Calculated properties

| compound | symmetry | method | result | measured |
|---|---|---|---|---|
| triclinic Au4P2S6 | P-1, #2 | rev-vdW-DF2 | calculated minimum vertical gap between the valence and conduction bands 0.81 eV | - |
| hexagonal BaZn(CO3)F2 | P6_3/m, #176 | HSE | calculated minimum vertical gap between the valence and conduction bands 7.21 eV | - |
| monoclinic Mg2Ga2O5 | Cm, #8 | r²SCAN | calculated minimum vertical gap between the valence and conduction bands 3.44 eV | - |
| hexagonal BeNiO3 | P6_3/m, #176 | r²SCAN | calculated minimum vertical gap between the valence and conduction bands 1.95 eV | - |
| La3BiS6 | Pmn21 | HSE | calculated minimum vertical gap between the valence and conduction bands 2.02 eV | - |
| tetragonal LiSrTaO4 | P4/nmm, #129 | HSE | calculated minimum vertical gap between the valence and conduction bands 3.96 eV | - |
| BaTeF8 | I-4 | HSE | calculated minimum vertical gap between the valence and conduction bands 5.26 eV | - |
| orthorhombic LaOF | Pnma, #62 | HSE | calculated minimum vertical gap between the valence and conduction bands 6.56 eV | - |
| rhombohedral LiSnN | R3m, #160 | HSE | calculated minimum vertical gap between the valence and conduction bands 2.23 eV | - |
| Cs2I5Br | Pm | HSE | calculated minimum vertical gap between the valence and conduction bands 3.08 eV; ρ 3.40 g/cc; energy above the convex hull of competing phases 10 meV per atom | - |
| monoclinic FeZrF6 | C2/m, #12 | HSE | calculated minimum vertical gap between the valence and conduction bands 3.83 eV | - |
| tetragonal CdMn2O4 | I4_1/a, #88 | r²SCAN | calculated minimum vertical gap between the valence and conduction bands 1.62 eV | - |
| NiCo(CN2)2 | P-6m2 | r²SCAN+rVV10 | calculated minimum vertical gap between the valence and conduction bands 0.86 eV | - |
| monoclinic Cs2CN2 | C2/m, #12 | GGA-PBE | calculated minimum vertical gap between the valence and conduction bands 2.81 eV | - |
| monoclinic La2CrO6 | C2/c, #15 | GGA-PBE | calculated minimum vertical gap between the valence and conduction bands 2.06 eV | band gap 2.39 eV (powder, diffuse reflectance absorption edge) |
| orthorhombic K2LiScAs2 | Ibam, #72 | HSEsol | calculated minimum vertical gap between the valence and conduction bands 1.81 eV; ρ 2.91 g/cc | - |
| ilmenite-type MgSiO3 | - | r²SCAN0 | calculated minimum vertical gap between the valence and conduction bands 9.86 eV; ρ 3.89 g/cc; energy above the convex hull of competing phases 104 meV per atom | density 3.82 g/cm³ (ilmenite, single crystal); MgSiO3 (enstatite, Pbca): band gap 8.8 eV (300 K, normal-incidence specular reflectance) |
| tetragonal MgGa2Te4 | I-4, #82 | HSEsol | calculated minimum vertical gap between the valence and conduction bands 2.42 eV; ρ 5.08 g/cc; energy above the convex hull of competing phases -9 meV per atom | - |
| orthorhombic Rb2AuP | Cmcm, #63 | HSE | calculated minimum vertical gap between the valence and conduction bands 1.45 eV; calculated band gap with SOC 1.38 eV | - |
| Tl3Cr4F13 | I4/mmm | HSE | calculated minimum vertical gap between the valence and conduction bands 3.51 eV | - |
| Se2Br3Cl | R3 | HSE | calculated minimum vertical gap between the valence and conduction bands 2.75 eV | - |
| hexagonal NaCaSb | P-62m, #189 | HSE | calculated minimum vertical gap between the valence and conduction bands 1.52 eV | - |
| CsAu2Sb | P4/nmm | HSE | calculated minimum vertical gap between the valence and conduction bands 1.83 eV | - |
| CuAl2Si4O12 | C2 | r²SCAN | calculated minimum vertical gap between the valence and conduction bands 1.03 eV | - |
| monoclinic LiBeBO3 | Cc, #9 | HSE | calculated minimum vertical gap between the valence and conduction bands 8.53 eV | - |
| orthorhombic MgAlF5 | Immm, #71 | HSE | calculated minimum vertical gap between the valence and conduction bands 9.30 eV; ρ 3.04 g/cc | - |
| tetragonal InBF4 | I4_1/amd, #141 | HSE | calculated minimum vertical gap between the valence and conduction bands 5.36 eV | - |
| monoclinic AlB3O6 | C2, #5 | HSE | calculated minimum vertical gap between the valence and conduction bands 7.97 eV | - |
| tetragonal BaSrSnO4 | P4/nmm, #129 | HSE | calculated minimum vertical gap between the valence and conduction bands 4.85 eV; ρ 6.22 g/cc; energy above the convex hull of competing phases 7 meV per atom | - |
| Cu3MgBr5 | P1 | r²SCAN+rVV10 | calculated minimum vertical gap between the valence and conduction bands 1.64 eV | - |
| RbKMg2P2 | P4/nmm | HSE | calculated minimum vertical gap between the valence and conduction bands 2.48 eV | - |
| monoclinic NaLuCl4 | P2/c, #13 | HSE | calculated minimum vertical gap between the valence and conduction bands 6.52 eV | - |